compound; space group; case; observed; theory; remark; calculated energy band gap [eV]
MoS3; -; isolated sheet, ε_biax = -0.5% in plane; -; HSE06; doubtful: the cell may not be fully relaxed; 1.07
Zr2Mo5CrN8; P2/m; at 6 GPa; -; SCAN; -; 0.00
TiSnNbS6; P3m1, #156; under uniaxial strain of +1% in the [11-20] direction; -; PBE+D3(BJ); -; 0.00
1T-SnSe2; -; -; band gap 1.2 eV (300 K, optical absorption); HSE06; -; 0.93
2H-WSe2; P63/mmc; -; band gap 1.2 eV (2H, bulk, indirect); GW (G0W0@PBE); doubtful; 1.38
Sr2Cu3O4Br2; I4/mmm; -; -; r²SCAN; -; 0.00
Sr2NiOsO6; P4/mmm; -; -; PBE; -; 0.00
ordered Rb0.5Na0.5HO; Pm, #6; +1% isotropic strain within the (001) plane; -; GW (G0W0@PBE); -; 5.24
HfSiN2O; Cc, #9; -; -; optB88-vdW; -; 3.70
CdSnTe2; Cmmm, #65; +3% shear deformation between [010] and [001]; -; PBE; -; 0.00
Ca2PH; P-6m2; at 6 GPa; -; HSE06@PBE; -; 2.26
WSSe; -; isolated sheet, ε_biax = +1.5% in plane; -; rSCAN; -; 1.44